{"formula": "B20 AlPd", "xc": "DFT (PBEsol)", "remark": "not checked against measurements", "λ": 0.195, "transport electron-phonon coupling constant λtr": 0.199, "logarithmically averaged phonon energy ħω_log [meV]": 20.7}
{"formula": "PdY", "sg": "Cmcm, orthorhombic", "xc": "r2SCAN with spin–orbit coupling", "remark": "not checked against measurements", "λ": 0.290, "transport electron-phonon coupling constant λtr along a": 0.297, "transport electron-phonon coupling constant λtr along b": 0.303, "λtr,c": 0.299, "logarithmically averaged phonon energy ħω_log [meV]": 11.0}
{"formula": "Co2CaSi2", "sg": "I4/mmm, tetragonal", "xc": "DFT (PBEsol)", "remark": "not checked against measurements", "λ": 0.178, "transport electron-phonon coupling constant λtr along a": 0.183, "λtr,c": 0.190, "logarithmically averaged phonon energy ħω_log [meV]": 26.7}
{"formula": "body-centered cubic V", "xc": "DFT (PBEsol)", "remark": "not checked against measurements; the phonons aren't converged", "λ": 1.53, "transport electron-phonon coupling constant λtr": 1.47, "logarithmically averaged phonon energy ħω_log [meV]": 16.8, "expt.": "electron–phonon coupling constant = 0.6 (empirical, from tunnelling or Tc measurements)"}
{"formula": "tetragonal WSi2", "sg": "I4/mmm", "xc": "RPBE", "remark": "not checked against measurements", "λ": 0.0923, "transport electron-phonon coupling constant λtr along a": 0.0905, "λtr,c": 0.0769, "logarithmically averaged phonon energy ħω_log [meV]": 24.0}
{"formula": "antifluorite Rh2As", "xc": "r2SCAN meta-GGA", "remark": "not checked against measurements", "λ": 0.163, "transport electron-phonon coupling constant λtr": 0.161, "logarithmically averaged phonon energy ħω_log [meV]": 16.9}
{"formula": "Re2C", "sg": "P6_3/mmc, hexagonal", "xc": "r2SCAN with spin–orbit coupling", "remark": "not checked against measurements", "λ": 0.257, "transport electron-phonon coupling constant λtr along a": 0.291, "λtr,c": 0.289, "logarithmically averaged phonon energy ħω_log [meV]": 30.9}
{"formula": "Os2Lu", "sg": "P6_3/mmc, hexagonal", "xc": "r2SCAN with spin–orbit coupling", "remark": "not checked against measurements", "λ": 1.07, "transport electron-phonon coupling constant λtr along a": 1.05, "λtr,c": 1.06, "logarithmically averaged phonon energy ħω_log [meV]": 12.2, "expt.": "electron–phonon coupling constant = 0.59 (hexagonal Laves C14, MgZn2-type, by McMillan's formula, heat capacity with McMillan inversion)"}